Simulation summary

NiTi4H5 [I-4m2] | r²SCAN | formation energy -0.45 eV/atom
Al5RhSc [P4/mmm] | r²SCAN | formation energy -0.67 eV/atom
Mo2Se3S [P3m1] | r2SCAN+D4 | formation energy -0.81 eV/atom
AlTlK2Te4 [I-42m] | GGA-PBEsol | formation energy -0.62 eV/atom
GaRhY [Pnma] | r²SCAN | formation energy -0.94 eV/atom
InScRb2O4 [P2/m] | HSE | formation energy -2.12 eV/atom
Cs2BaCl4 [I-42d] | r2SCAN+rVV10 | formation energy -2.60 eV/atom
Tc3ThC [Pm-3m] | r²SCAN | formation energy -0.06 eV/atom
BiPdLi [F-43m] | r2SCAN+rVV10 | formation energy -0.39 eV/atom
CsH2PO4 [P21] | r2SCAN+rVV10 | formation energy -2.00 eV/atom; vs measured: CsH2PO4 (P21/m): formation enthalpy -374 kcal/mol, or -2.027 eV/atom (298 K)
Li2Cs3GeAs3 [P-62m] | r2SCAN+rVV10 | formation energy -0.62 eV/atom
InCa2N [Cmcm] | r²SCAN | formation energy -0.84 eV/atom
Sr3GeO [Pnma] | r²SCAN | formation energy -1.60 eV/atom
In5PdPr [P4/mmm] | r2SCAN+rVV10 | formation energy -0.56 eV/atom
Mg13Zn5Te6O36 [P1] | r²SCAN | formation energy -2.09 eV/atom
ZnPdLi2 [F-43m] | GGA-PBE | formation energy -0.44 eV/atom
Al3Sc [I4/mmm] | r²SCAN | formation energy -0.43 eV/atom; vs measured: Al3Sc (L12 ordered cubic, Pm-3m): formation enthalpy -174 kJ/mol (300 K)
Re2CaO8 [P4/nnc] | HSE | formation energy -2.00 eV/atom
La3YI2O12Cl2 [P1] | r²SCAN | formation energy -2.15 eV/atom
VPdS2 [P63/mmc] | r²SCAN | formation energy -0.83 eV/atom
GaFeNa2Te4 [I-42m] | r2SCAN+rVV10 | formation energy -0.54 eV/atom
SrPt3Be2 [P6/mmm] | GGA-PBEsol | formation energy -0.82 eV/atom
MoTe2 [C2/m] | GGA-PBEsol | formation energy -0.27 eV/atom; vs measured: MoTe2 (P21/m): formation enthalpy -84 kJ/mol (powder, 298.15 K, quoted from O'Hare and Hope)
PtK2Br6 [I4/m] | r²SCAN | formation energy -1.16 eV/atom; vs measured: PtK2Br6 (Fm-3m): formation enthalpy -1033.4 kJ/mol (single crystal, 298 K)
o-P2O5 | HSE | formation energy -2.04 eV/atom; vs measured: formation enthalpy -3096 kJ/mol for P4O10 (orthorhombic, 298 K)
Al2Ga4O9 [C2/m] | r²SCAN | formation energy -2.49 eV/atom
Au3YF6 [P-31m] | r²SCAN | formation energy -2.09 eV/atom
Sr(BF4)(HF2) [P2] | r²SCAN | formation energy -3.17 eV/atom
TaO2I [Cm] | r2SCAN+rVV10 | formation energy -2.33 eV/atom
RhMnAs [P-62m] | r²SCAN | formation energy -0.52 eV/atom
ThPbTe [I4/mmm] | r2SCAN+rVV10 | formation energy -1.05 eV/atom
pyrochlore Ti2La2O7 [Fd-3m] | r²SCAN | formation energy -3.58 eV/atom